## bismuth disulfide in C2/m, (001) surface, 22.0 Å film
DFT (LDA) results
valence band maximum below the vacuum level: 4.98 eV

## gallium(II) sulfide, 2D sheet
DFT-r2SCAN results
valence band maximum below the vacuum level: 6.51 eV

## Mg<sub>4</sub>PBr<sub>5</sub> in P-62m, (10-10) surface, 13.6 Å film
DFT-PBE results
valence band maximum below the vacuum level: 5.62 eV

## bismuth selenide in Pnma, (001) surface, 11.4 Å film
DFT (LDA) results
valence band maximum below the vacuum level: 5.62 eV

## Li<sub>2</sub>BiNbO<sub>6</sub> in R-3, (11-20) surface, 5.1 Å film
HSE06@PBE results
valence band maximum below the vacuum level: 7.95 eV

## t-hafnium oxide, (100) surface, 7.2 Å film
WC results
valence band maximum below the vacuum level: 5.84 eV

## ordered Ge<sub>0.125</sub>Si<sub>0.875</sub> in Cmm2, (010) surface, 19.0 Å film, hydrogen-capped
HSE06@PBE results
valence band maximum below the vacuum level: 4.69 eV

## GeSiCSn in P3m1, (11-20) surface, 3.7 Å film
rev-vdW-DF2 results
valence band maximum below the vacuum level: 4.61 eV

## KO<sub>3</sub>Cl, (010) slab, about 11 Å thick, with S for the outermost O
DFT-HSE06 results
valence band maximum below the vacuum level: 7.06 eV

## Hf<sub>2</sub>ZrSe<sub>6</sub> in C2/m, 2D sheet, 1 layer
vdW-DF-C09 results
valence band maximum below the vacuum level: 5.64 eV

## α-cristobalite silica, (001) surface, 5.3 Å film
HSE06@PBE results
valence band maximum below the vacuum level: 9.35 eV
expt.: SiO2 (amorphous): ionisation energy = 9.4 eV

## TiPtSi2 in Pmn21, (100) surface, 3.6 Å film
DFT-PBE results
valence band maximum below the vacuum level: 3.86 eV

## δ-gallium selenide in P6<sub>3</sub>mc, 2D sheet, 2 layers
rev-vdW-DF2 results
valence band maximum below the vacuum level: 5.67 eV
expt.: GaSe (P-6m2): ionisation energy = 5.4 eV (ultraviolet photoemission in ultrahigh vacuum)

## CoSbS in P213, (001) surface, 11.5 Å film
DFT-r2SCAN results
valence band maximum below the vacuum level: 4.87 eV

## tantalum pentoxide in Cmmm, (010) surface, 6.5 Å film
revPBE results
valence band maximum below the vacuum level: 5.45 eV

## InGaSSe in R3m, 2D sheet, 1 layer
PBE0@PBE results
remark: doubtful
valence band maximum below the vacuum level: 6.77 eV